Experiment gives GaAlO3 (alloy, R-3c) a band gap of 6.45 eV (film, XPS energy-loss onset). At the r²SCAN+rVV10 level, a neutral Al-on-Ga antisite defect (AlGa) in GaAlO3 (R3c, rhombohedral) (simulation box of 40 atoms) shows a calculated widest gap near the Fermi level of 4.772 eV and a calculated gap between filled and empty levels of 4.772 eV.
According to hybrid DFT (HSE06), a N dopant on an O site (NO) (site 3 of 6) in Hf3ZrO8 (Pmm2, orthorhombic) (doped with 12.5% nitrogen) (remark: doubtful) has a calculated widest gap near the Fermi level of 4.116 eV, a net spin moment of the cell of 0.333 μB and a largest spin moment on one atom of 0.205 μB.
According to DFT (PBEsol), a Sn dopant on an As site (SnAs) (site 3 of 3) in Al6PAs3Sb2 (P1, triclinic) (1 out of 6) has a calculated widest gap near the Fermi level of 0.441 eV and a calculated gap between filled and empty levels of 0.000 eV.
According to HSE06@PBE, zinc metasilicate (ZnSiO3) (Imm2, orthorhombic) has a calculated widest gap near the Fermi level of 4.475 eV and a calculated gap between filled and empty levels of 4.475 eV.